Within OFR2, orthorhombic perovskite strontium molybdate(IV) in Imma is found to have an atomic volume of 12.4 Å^3/atom.

Within PET-OMat-S (machine-learned potential), LuCo in Cmcm is found to have an atomic volume of 18.7 Å^3/atom.

Within r2SCAN meta-GGA, Au₄Cu₃In in I4/mmm ([100] axis strained uniaxially by +0.8%) is found to have an atomic volume of 15.7 Å^3/atom.

HfBr₂Cl in Amm2 was studied in rev-vdW-DF2, where its atomic volume equals 28.4 Å^3/atom.

Zr3NbAl2N2 in P3m1 was studied in PET-MAD-S 1.6 (machine-learned potential), where its atomic volume equals 15.8 Å^3/atom.

Within PBEsol+D3(BJ), carbon disulphide in P4₂/mnm (external pressure of 0.5 GPa) is found to have an atomic volume of 22.5 Å^3/atom.

Within PET-OMat-S (machine-learned potential), InAl₅As₅Sb in Cm is found to have an atomic volume of 25.5 Å^3/atom.

Within MACE-MPA-0 (machine-learned potential), BaNaNiF₆ in C2 (remark: doubtful) is found to have an atomic volume of 16.9 Å^3/atom.

Sc6ZrNb in Pmm2 was studied in MACE-MPA-0 (machine-learned potential), where its atomic volume equals 22.5 Å^3/atom.

lead(II) sulfide in Pm3̄m (external pressure of 1.5 GPa) was studied in DFT (PBEsol), where its atomic volume equals 22.4 Å^3/atom. When PbS (Fm-3m) at ambient pressure is measured, the volume is 26.06 Å³/atom (250 K, diffraction).

Ru₂NiSn₃ in Cmmm was studied in vdW-DF-cx, where its atomic volume equals 19.0 Å^3/atom.

Within B3LYP, MgHg₂Se₃ in Cc is found to have an atomic volume of 29.8 Å^3/atom.

Within DFT (PBEsol), PtNi₈ in I4/mmm is found to have an atomic volume of 11.0 Å^3/atom.

W₃Co₃Al₂ in R32 was studied in r2SCAN meta-GGA, where its atomic volume equals 13.4 Å^3/atom.

Cu₂MnSiSSe₃ in Cm was studied in r2SCAN meta-GGA, where its atomic volume equals 20.8 Å^3/atom.

Pu₂InSi in P4/mmm was studied in PET-OMat-S (machine-learned potential) (remark: not the ground state), where its atomic volume equals 22.9 Å^3/atom.